Computed values

Compound	Symmetry	Method	Remark	Result	observed
Ca4SbAsO	I4mm	r2SCAN	-	Ca phonon band center 177 cm^-1; Sb phonon band center 103 cm^-1; As phonon band center 126 cm^-1; O phonon band center 347 cm^-1	-
PuO2	Fm-3m	r2SCAN	without LO-TO splitting	highest phonon wavenumber at q = 0 (without LO–TO splitting) 461 cm^-1	highest zone-centre phonon = 478 cm⁻¹ (fluorite, ceramic, 298 K, micro-Raman spectroscopy)